At the LMBJ level, Al3PSb2 [I-4m2] (under 6 GPa) shows a calculated VBM–CBM gap of 1.38 eV.

According to DSH, Cs5AgI4 [I4/mmm] has a calculated VBM–CBM gap of 2.93 eV.

At the r²SCAN level, Ba2SrPbS4 [P2/m] (lattice parameters set to Ba2SrPbSe4 values) shows a calculated VBM–CBM gap of 2.77 eV.

According to PBEsol+D3, beta-Sn3N4 [P63/m] (remark: doubtful: the gap is so narrow that the bands may be crossed or inverted) has a calculated VBM–CBM gap of 0.09 eV. Experimentally, Sn3N4 (γ, spinel, Fd-3m) has a band gap of 1.55 eV.

At the r²SCAN0 level, Zn3S2Se [I-4m2] (-0.5% biaxial strain in the (100) plane) shows a calculated VBM–CBM gap of 3.96 eV.

According to HISS, Pd2CdCu3 [P4/mmm] has a calculated VBM–CBM gap of 0.00 eV.

According to LC-ωPBE, clausthalite (lead monoselenide) (+4.5% shear, axes [110] and [001]) has a calculated VBM–CBM gap of 3.89 eV. Measurements on unstrained PbSe (Fm-3m) find a band gap of 0.27 eV (powder, diffuse reflectance).

According to HSE06, ZnHfF6 [Fm-3m] has a calculated VBM–CBM gap of 8.64 eV.

According to HSEsol, BaSr3Ni4Si4 [I4mm] has a calculated VBM–CBM gap of 0.00 eV.

According to HSE12s, BaAg2GeSi [Fmm2] has a calculated VBM–CBM gap of 0.00 eV.

According to HSE06, La2NiSi3 [Pmm2] (lattice parameters set to Sr2NiSi3 values) has a calculated VBM–CBM gap of 0.00 eV.

According to HSE06, CdZn3Se4 [R3m] (-2.4% biaxial strain in the (11-20) plane) has a calculated VBM–CBM gap of 1.89 eV. When CdZn3Se4 (alloy, F-43m) is measured, the band gap is 2.46 eV (film, 15 K, photoluminescence).

According to LDA+U, Au2CdSiTe4 [I-42m] has a calculated VBM–CBM gap of 0.00 eV.

At the r²SCAN+D3(BJ) level, CuCOBr [Pmn2_1] shows a calculated VBM–CBM gap of 2.59 eV.

At the HSE06 level, SrCaPt3Zn [R3m] (+1.5% [1-100] uniaxial strain, lateral dimensions fixed) shows a calculated VBM–CBM gap of 0.00 eV.

According to PBEsol, MgCdSe2 [P-4m2] has a calculated VBM–CBM gap of 1.33 eV.

At the HSE06 level, RbKSe [Pnma] shows a calculated VBM–CBM gap of 2.83 eV.

According to HSEsol+SOC, Ca2Mg3La [P4/mmm] has a calculated VBM–CBM gap of 0.00 eV.

According to HSE06, lanthanum orthoniobate [I4_1/amd] has a calculated VBM–CBM gap of 5.82 eV. Experiment gives LaNbO4 (C2/c) an optical gap of 4.35 eV (from a fit that allows for excitons, at an unstated temperature, by diffuse reflectance, on a powder).

At the HSE06 level, CdZn7S8 [P3m1] shows a calculated VBM–CBM gap of 2.84 eV.

At the WC level, NaHf2N3 [P-3m1] (biaxially strained by -0.5% in the (0001) plane) shows a calculated VBM–CBM gap of 1.87 eV.

According to HISS+SOC, YScNi2Al4 [Amm2] has a calculated VBM–CBM gap of 0.00 eV.

At the optB88-vdW level, Ti2Te [P6_3/mmc] shows a calculated VBM–CBM gap of 0.00 eV.

According to N12-SX, Ba2CdWO6 [I4/m] (at 6 GPa) has a calculated VBM–CBM gap of 4.78 eV.

According to r²SCAN, YScO4 [Cm] has a calculated VBM–CBM gap of 4.10 eV.

According to HISS, Ga2AlB2N5 [Imm2] (under 4 GPa) has a calculated VBM–CBM gap of 4.93 eV.

According to HLE16, Au2ZnSiTe4 [I-4] has a calculated VBM–CBM gap of 0.41 eV.

According to r²SCAN+rVV10, Sc3NiZn2 [P4/mmm] has a calculated VBM–CBM gap of 0.00 eV.

At the HSE06 level, Sr3Lu2O5Te [P4/mmm] (lattice parameters set to Sr3Sc2O5Te values) shows a calculated VBM–CBM gap of 3.07 eV.

At the MGGAC level, CaMgAu2 [P4/mmm] shows a calculated VBM–CBM gap of 0.00 eV.

At the HSE12 level, SrAl4 [I4/mmm] (lattice parameters set to SrMg4 values) shows a calculated VBM–CBM gap of 0.00 eV.

According to TPSSh, SrPbSSe [P4/mmm] has a calculated VBM–CBM gap of 1.43 eV.